{"formula": "hexagonal NaH₃PNO₃", "sg": "No. 173", "case": "Ag_Na, 1 in 6", "xc": "r²SCAN", "remark": "doubtful", "cell parameter along the c axis [Å]": 6.036}
{"formula": "BaGe2", "sg": "Cmmm", "xc": "GGA-PBEsol", "cell parameter along the c axis [Å]": 4.790, "density ρ [g/cm³]": 5.692, "average nearest-neighbour interatomic distance [Å]": 2.862, "mean separation ⟨d⟩ between germanium and its 3 closest neighbors [Å]": 2.575, "observed": "BaGe2 (orthorhombic BaSi2 type, Pnma): density = 5.14 g/cm³"}
{"formula": "B-vanadium pentoxide", "sg": "No. 15", "case": "Rh_V, 25% Rh", "xc": "r²SCAN", "remark": "doubtful", "cell parameter along the c axis [Å]": 5.225}
{"formula": "melanothallite (Cu₂OCl₂)", "xc": "r²SCAN", "cell parameter along the c axis [Å]": 9.793, "observed": "a = 7.462, b = 9.603, c = 9.699 Å (diffraction, on the paper's own axes)"}
{"formula": "rhombohedral Cu₃Na₂KP₂", "sg": "No. 166", "case": "Mg_Na, 1 in 8", "xc": "r²SCAN", "remark": "doubtful", "cell parameter along the c axis [Å]": 19.52}
{"formula": "rutile SnO2", "sg": "P42/mnm", "case": "Si substituting for O, 1 in 16", "xc": "HSE", "cell parameter along the c axis [Å]": 3.273, "mean dopant–neighbour distance over the 3 closest atoms [Å]": 2.216, "ΔV_atom/V_atom [%]": 6.255}
{"formula": "monoclinic Hg₂PdK₂Cl₈", "sg": "No. 12", "xc": "HSE", "remark": "doubtful: two programs disagree under PBEsol", "cell parameter along the c axis [Å]": 10.12}
{"formula": "rhombohedral Au₃Na₂KAs₂", "sg": "No. 166", "case": "Pb_Na, 1 in 8", "xc": "r²SCAN", "remark": "doubtful", "cell parameter along the c axis [Å]": 19.61}